Calculated properties

- VTiS2 in P312, trigonal: MACE-MPA-0 (machine-learned potential) volume 14.0 Å³ per atom
- GaIn2Sb3 in C2/m, monoclinic: DFT-PBEsol volume 25.8 Å³ per atom
- α-ditantalum carbide in P-3m1, trigonal: SevenNet-l3i5 (machine-learned potential) volume 14.0 Å³ per atom [experimental value: volume 13.77 Å³/atom (293 K, diffraction)]
- cubic perovskite BiFeO3: DFT-r2SCAN (remark: not the ground state) volume 11.8 Å³ per atom [experimental value: BiFeO3 (R3c): volume 12.46 Å³/atom (298 K, diffraction)]